1. MgPb₂SnTeS₃ [Pm]: PET-OMat-S (machine-learned potential) E_f -0.62 eV atom⁻¹
2. SrTa₂O₆ (strontium metatantalate) [C2/m], [100], [010] shear strain component = +2.4%: DFT (r2SCAN) mean distance to the closest neighbouring atom 1.945 Å, smallest first-neighbour distance of tantalum 1.818 Å, longest center-to-vertex distance in the Ta coordination polyhedron 2.222 Å
3. MgP₂O₆ (magnesium metaphosphate) [P-31m], at the lattice parameters of MgAs₂O₆: hybrid DFT (HSE06) calculated lowest direct bandgap 6.028 eV
4. cinnabar (HgS) [P3221], +3% biaxial strain in the (0001) plane: PET-OMAD-S+D3(BJ) (machine-learned potential) cell volume per atom 22.2 Å^3/atom [experiment: unstrained HgS (P3221): volume 23.55 Å³/atom (diffraction)]
5. MgPb3SnS5 [R3m]: DFT-PBEsol (remark: without LO-TO splitting) highest phonon wavenumber at q = 0 (without LO–TO splitting) 275 1/cm
6. NbNi2In [Fm-3m]: hybrid DFT (HSE06) electronic density of states near the Fermi level (within about 0.2 eV) 0.376 states/eV per atom, average vF 5.038 10⁵ m/s
7. Nb₃W₂Mo₄ [P-3m1]: DFT-PBEsol C44 129.7 GPa, Poisson's ratio (Hill) 0.315, isotropic aggregate VP 5.829 km/s, isotropic aggregate VS 3.030 km/s, Debye characteristic temperature from elastic data 400.5 K
8. In₂GaPSb₂ [P3m1]: MACE-MPA-0 (machine-learned potential) E_f -0.14 eV atom⁻¹
9. ordered Sr₃Mg₁.₅Zn₀.₅Cu [Cmmm]: hybrid DFT (HSE06) electronic density of states near the Fermi level (within about 0.4 eV) 0.741 states/eV per atom, polycrystalline shear modulus in the Voigt-Reuss-Hill approximation 11.75 GPa, VRH-averaged elastic modulus E 29.97 GPa, max. Γ phonon freq. (computed cell) 162.6 1/cm, mixing enthalpy with respect to P4/mmm Sr₂MgZn and P4/mmm Sr₂MgCu 4.963 meV atom⁻¹, Poisson's ratio (Hill) 0.276
10. ordered MgAgGaSe₁.₅S₁.₅ [P1]: r2SCAN0 calculated electronic band gap 2.61 eV
11. V₂Ni [Fmmm]: r2SCAN+rVV10 cell volume per atom 12.0 Å^3/atom
12. ZrVMo [P3m1]: DFT-PBEsol electronic density of states near the Fermi level (within about 0.2 eV) 1.176 states/eV per atom, average vF 3.226 10⁵ m/s, polycrystalline shear modulus in the Voigt-Reuss-Hill approximation 35.17 GPa, VRH-averaged elastic modulus E 98.51 GPa, C11 207.0 GPa, C12 174.7 GPa